Computed values

r2SCAN predicts that MgCl2O8 in P2_1/c, monoclinic has a shear modulus of 22 GPa and a Young's modulus (Y) of 55 GPa.
r2SCAN gives the Ti3GaN2(20-21) surface in P6_3/mmc, hexagonal a surface energy per unit area of 1.8 J/m2.
Boltzmann equation in r2SCAN+rVV10 gives Si2Te3 in P-31m (remark: without scattering by electrons) a ratio of κL in the most conductive direction to that in the least conductive at room temperature (Boltzmann transport, r²SCAN) of 4.59, a smallest eigenvalue of the κL tensor at room temperature (r2SCAN-BTE) of 0.99 W m⁻¹ K⁻¹ and a BTE-calculated mean phonon thermal conductivity κph at room temperature using the r²SCAN functional of 3.36 W m⁻¹ K⁻¹.
r2SCAN gives PdZnLa2O6 in P2_1/c, monoclinic a volumetric mass density of 7.27 g/cm3, an E_hull (compound itself excluded from the hull) of -58 meV/atom and a cohesive energy per atom of 5.47 eV per atom.
r2SCAN gives CrAg2F8 in P-1, triclinic a largest atom-resolved magnetic moment of 1.41 Bohr magnetons, a magnetization of 0.00 T and a magnetic energy difference ΔE = E_other − EFM (lowest-energy other order) of -63 meV per magnetic atom.
rev-vdW-DF2 gives hexagonal GaS a net spin moment of 0.0 μ_B/atom.
r2SCAN predicts that Tl3GeTe3 in P-1, triclinic has a net spin moment of 0.0 μ_B/atom.
r2SCAN predicts that HfZnN2 in P3m1, trigonal has a BTE-calculated LTC along the a axis at room temperature using r2SCAN of 9.46 W m⁻¹ K⁻¹, a lattice contribution to the thermal conductivity along b at room temperature (Boltzmann transport, r2SCAN meta-GGA) of 9.46 W m⁻¹ K⁻¹, a lattice thermal conductivity along [001] at room temperature obtained by solving the BTE with r2SCAN force constants of 6.99 W m⁻¹ K⁻¹, a phonon mean free path at 50% cumulative lattice thermal conductivity at room temperature (BTE, r2SCAN) of 32.6 nm, an isotopically pure average lattice thermal conductivity at room temperature (r2SCAN, BTE) of 8.75 W m⁻¹ K⁻¹ and a four-phonon contribution to the total scattering rate of heat-carrying phonons at room temperature (r2SCAN) of 9.07 %.
vdW-DF3-opt2 gives GaBa2 in I4/mmm, tetragonal a formation energy of -0.3 eV per atom.
r2SCAN's bands fitted to HSE06's (with spin-orbit coupling) predicts that orthorhombic MgSiN2 (temperature: 900, bands: hse06, carriers: holes, doping: 19) has a HSE06+SOC band gap of the bands used of 5.53 eV.
DD-r2SCANH with spin-orbit coupling gives MgZn4Te5 in I-4 an offset of the lowest direct gap above the band gap computed with DD-r²SCANH of 0.00 eV.
r2SCAN predicts that TiLiO2 in I4_1/amd, tetragonal has a largest atom-resolved magnetic moment of 0.29 Bohr magnetons, a magnetization of 0.00 T, a modulus of the electron spin polarization P(EF) of 0.00 % and a magnetic energy difference ΔE = E_other − EFM (lowest-energy other order) of -5 meV per magnetic atom.
AMSET (on r2SCAN's bands) gives ZnSc2S4 in Fd-3m (wavelength: 470, thickness: 400, diameter: 20, bias: 0.8, gap: G0W0, bands: semilocal) a μn (photodiode) of 130.1 cm²/(V s) and a hole mobility in the photodiode of 31.6 cm²/(V s).
Boltzmann equation in r2SCAN+rVV10, with Pb's mass set to 118.7 gives PbGeTe2 in Pm, monoclinic (temperature: 300, mass of: Pb, mass: 118.7) a κl,avg (300 K, BTE, r2SCAN, mass of one element modified) of 1.91 W m⁻¹ K⁻¹, a lattice thermal conductivity along the most conductive direction at room temperature (BTE, r2SCAN, atomic mass of one element changed) of 2.51 W m⁻¹ K⁻¹, a lattice thermal conductivity along the least conductive direction at room temperature (BTE, r2SCAN, one element's atomic mass modified) of 1.40 W m⁻¹ K⁻¹, a κL,max/κL,min at room temperature (r²SCAN, BTE, mass of one element modified) of 1.79, a κ_lat (avg., isotopically pure, 300 K, r2SCAN-BTE, mass of one element modified) of 1.92 W m⁻¹ K⁻¹ and a mean relative phonon linewidth at room temperature (BTE, r2SCAN, one element's mass changed) of 3.01 %.
r2SCAN predicts that Ru3TaSc3 in R3m, rhombohedral has an incompressibility of 147 GPa.
r2SCAN gives monoclinic MoZnO4 an electronic dielectric permittivity εel (r2SCAN meta-GGA) of 5.54.
r2SCAN predicts that Th5C4 in R-3m, rhombohedral has a volumetric mass density of 10.37 g/cm3, an E_hull (compound itself excluded from the hull) of 19 meV/atom, a cohesive energy per atom of 7.07 eV per atom and a density of states at the Fermi level of 0.43 per eV per atom.
PBEsol predicts that In5Ir in I4/mcm, tetragonal has an incompressibility of 80 GPa.
r2SCAN+rVV10 gives VZn2BiO6 in P-1, triclinic a shear modulus of 35 GPa and a Young's modulus (Y) of 93 GPa.
AMSET without the carriers' screening of phonons (r2SCAN's bands fitted to HSE06's, with spin-orbit coupling) predicts that α-SrGeO3 has an AMSET electron drift mobility at T = 900 K of 5 cm²/(V s), an AMSET-calculated power factor (PF) at 900 K, maximised over electron concentration of 1.8 μW/(cm K²), a thermoelectric power from AMSET for 10¹⁹ electrons/cm³ at 900 K of -329 μV/K, a zT_max (n-type, 900 K, assumed κ_lat) of 0.14, an AMSET-calculated n-type mobility at 900 K along the axis with the second-highest mobility of 5 cm²/(V s) and an inverse electron lifetime due to polar phonons in the impurity-free crystal at 900 K of 703.4 per ps.
r2SCAN predicts that Ni2Sc7S2 in Imm2, orthorhombic (remark: the magnetic order is undecided) has a largest atom-resolved magnetic moment of 0.07 Bohr magnetons, a magnetization of 0.03 T, a modulus of the electron spin polarization P(EF) of 9 % and a magnetic energy difference ΔE = E_other − EFM (lowest-energy other order) of 1 meV per magnetic atom.
the Boltzmann equation for a metal (on r2SCAN's electron-phonon coupling, with PBEsol's spin-orbit correction) gives Pt3BaSi in P4mm, tetragonal a r2SCAN electron mean free path at room temperature, including any spin-orbit correction of 24.9 nm, a phonon-limited electrical resistivity at room temperature of 16.97 μΩ cm, an electrical resistivity of a square nanowire 8 nm wide at room temperature (r2SCAN, with any SOC correction) of 45.3 μΩ cm, an electron transport relaxation time τtr at room temperature (Drude model, r2SCAN, incl. any SOC correction) of 29.1 fs, a r2SCAN electrical resistivity anisotropy ratio (max/min, including any SOC correction) of 1.30 and a phonon-limited resistivity at room temperature along the most conductive direction (r2SCAN, with any spin-orbit correction) of 14.35 μΩ cm.
r2SCAN predicts that Hf3SiO8 in C2, monoclinic has a net spin moment of 0.0 μ_B/atom.
an optimally tuned hybrid with spin-orbit coupling predicts that SnSrGeO5 in C2/c, monoclinic has a calculated bandgap of 5.4 eV.
r2SCAN gives V5Ge in P4_2/mmc, tetragonal an incompressibility of 192 GPa.
an optimally tuned hybrid (PBE-based) gives ZnHg2S3 in Cmc2_1, orthorhombic a tuned percentage of short-range HF exchange of 24.9 % and a spatial spread of the Wannier orbital on which the hybrid functional is tuned of 2.27 Å².
phonons at Γ and the response to a field (r2SCAN+rVV10) predicts that Ru2SeS3 in P2_1, monoclinic has a static permittivity entered in the AMSET transport calculation of 18.5 and an effective polar optical phonon energy ħω_po of 44 meV.
In experiments on Cu5As2 (Ibam), the volume is 13.57 Å³/atom (diffraction). r2SCAN predicts that koutekite (Cu5As2) has an average volume per atom of 13 Å³ per atom.
r2SCAN predicts that TaNb4C5 in I4/m has a formation energy of -0.6 eV per atom.
r2SCAN gives Sc3Zr2N4 in R-3m a net spin moment of 0.0 μ_B/atom.
r2SCAN+rVV10 gives the orthorhombic Ti2La2O7(010) surface in Cmc2_1, orthorhombic a surface energy per unit area of 0.9 J/m2.
rev-vdW-DF2 predicts that half-Heusler ScAuSn in F-43m has a formation energy of -0.8 eV per atom.